DFT results

## Sr2Ti3O8 (C2/m)
DFT-HSE06 results
calculated energy gap: 4.5 eV

## Cu2Ga2Se3S (C2)
DFT-HSE06 results
calculated minimum vertical gap between the valence and conduction bands: 1.54 eV
observed: CuGaS0.5Se1.5 (alloy, I-42d): band gap = 1.87 eV (experimental value quoted from Samanta)

## SrCa3O4 (Cmmm)
r2SCANh results
ΔH_f: -3.1 eV atom⁻¹

## spinel Y2MgS4 (Fd-3m)
r2SCAN+rVV10 results
theoretical density: 3.20 g/cm³
energy relative to competing phases: 26 meV per atom
cohesive energy (E_coh): 5.45 eV atom⁻¹
observed: Y2MgS4 (α, Yb3S4 type, Pnma): density = 3.64 g/cm³ (low-temperature modification, X-ray)

## NiRhAl2 (Fm-3m)
DFT-r2SCAN results
average volume per atom: 13 Å^3/atom

## MgPd8 (I4/mmm), temperature: 300
Boltzmann equation in PET-MAD, on a structure that the potential relaxed and DFT didn't results
remark: without scattering by electrons; metallic, and in good metals electrons carry most of the heat; the lattice part leaves out scattering by electrons, so may be too high
directionally averaged lattice contribution to the thermal conductivity at 300 K (MLFF + BTE): 4.97 W/(m·K)
highest principal lattice thermal conductivity at 300 K from the Peierls–Boltzmann equation with a machine-learned force field: 5.53 W/(m·K)
phonon thermal conductivity κ_ph in the direction where it is lowest, from the Boltzmann equation with an ML potential at 300 K: 4.70 W/(m·K)
max-to-min anisotropy ratio of the phonon thermal conductivity at 300 K from BTE calculations with a machine-learned force field: 1.18
κ_L,avg (300 K, isotopically pure, BTE, MLIP): 5.05 W/(m·K)
BTE-calculated a-axis lattice thermal conductivity κ_L at T = 300 K using a machine learning potential (MLP): 4.70 W/(m·K)

## Ti3Ir3Al2 (R3m)
r2SCAN+DMFT at 600 K with a fixed double counting, paramagnetic results
paramagnetic DMFT band gap: 0.0 eV
DMFT local moment μ_loc (instantaneous): 2.023 Bohr magnetons
long-lived local magnetic moment (DMFT): 1.40 Bohr magnetons

## V3Ru4Si (12-38) surface (R-3m)
DFT-r2SCAN results
surface energy per unit area: 2.7 J m⁻²